1. Cs2TlVSe4 (I-42m), -0.75% uniaxial strain along [110]: r²SCAN computed lowest direct bandgap 1.876 eV
2. cubic CsRbNaAlH$_{6}$ (F$\bar{4}$3m, no. 216), +1% (001) biaxial strain, out-of-plane dimension fixed: SCAN computed lowest direct bandgap 3.094 eV
3. Ba2WO5 (Pnma), +2.4% uniaxial strain along [100]: RS-DDH computed lowest direct bandgap 5.026 eV; vs experiment: unstrained Ba2WO5 (Pnma): band gap = 3.9 eV (powder, UV-vis diffuse reflectance)
4. ZrOHI (R-3m): HSE06+D3(BJ) computed lowest direct bandgap 3.178 eV, orientationally averaged effective hole mass (harmonic average) 0.475 m₀, Hill shear modulus 36.51 GPa, E$_{VRH}$ 91.99 GPa, second-order elastic constant C$_{11}$ 195.8 GPa, second-order elastic constant C$_{12}$ 52.33 GPa